DFT results

Formula & Space group & System & expt. & Functional & Remark & Result \\
\hline
rhombohedral Sr$_4$HgCdGe$_2$ & No. 166 & -3% (11$\bar{2}$0) biaxial strain & - & DFT (PBEsol) & - & lattice constant c 25.96 Å; density 6.103 g/cm³; mean distance to the nearest neighbour 3.235 Å; shortest distance from Ge to its first shell of neighbours 3.228 Å; longest distance from Ge to its first shell of neighbours 3.369 Å; strain normal to the (11-20) plane 1.539 % \\
InS & P63/mmc & started as NiAs type & InS (Pnnm): formation enthalpy -140.6 kJ/mol (298 K) & PBE+D3(BJ) & - & formation energy -0.49 eV/atom \\
tetragonal KNaGa$_2$Te$_4$ & No. 97 & +1% axial strain in the [110] direction & - & DFT (PBEsol) & - & volume 29.5 Å³/atom \\
trigonal Pb$_6$C$_5$Ge & No. 156 & - & - & rVV10 & - & volume 21.8 Å³/atom \\
β-PdZn & No. 123 & +0.8% axial strain in the [001] direction & unstrained PdZn (P4/mmm): volume 14.06 Å³/atom (diffraction) & PET-MAD-S 1.6 (machine-learned potential) & - & volume 13.9 Å³/atom \\
monoclinic Sn$_2$Ge$_2$SeTe$_3$ & No. 8 & -3% strain along [001], no Poisson relaxation & - & HSE06@PBE & - & computed smallest direct gap 0.587 eV \\
cubic ReTe$_2$ (rhenium ditelluride) & No. 205 & - & - & DFT-LDA & doubtful & density of states within about 0.4 eV of the Fermi level 1.024 states/eV per atom \\
monoclinic Sr$_2$HfZrO$_6$ & No. 14 & +2.4% equibiaxial strain in (001), other strain components zero & - & TASK & - & computed smallest direct gap 4.887 eV \\
orthorhombic Fe$_2$Al & No. 65 & - & - & DFT (PBEsol) & - & volume 11.8 Å³/atom \\
monoclinic TaCr$_5$N$_6$ & No. 8 & - & - & DFT (PBE) & - & magnetic moment 0.12 μB/atom \\
GeSi2C2Sn & P3m1 & - & - & SCAN & - & computed band gap 0.00 eV \\
tetragonal zircon bismuth vanadate & No. 141 & - & volume 14.63 Å³/atom (diffraction) & MACE-MPA-0 (machine-learned potential) & - & volume 14.8 Å³/atom \\
orthorhombic Sc$_4$InN$_5$ & No. 71 & -0.8% (010) biaxial strain & - & DFT-LDA & - & energy relative to the unstrained cell 2.109 meV/atom; mean in-plane stress, positive in tension -3.855 GPa \\
Ta$_3$AlC$_2$ MAX phase & - & +2% (0001) biaxial strain & unstrained Ta3AlC2 (P63/mmc): volume 13.18 Å³/atom (293 K, diffraction) & PET-OMAD-S (machine-learned potential) & - & volume 13.4 Å³/atom \\
ZnTe5 & Pmna & - & - & DFT-LDA & - & computed band gap 0.00 eV \\
orthorhombic SiGe$_3$O$_8$ & No. 71 & -3% (001) biaxial strain & - & HSE06@PBE & - & computed smallest direct gap 4.597 eV \\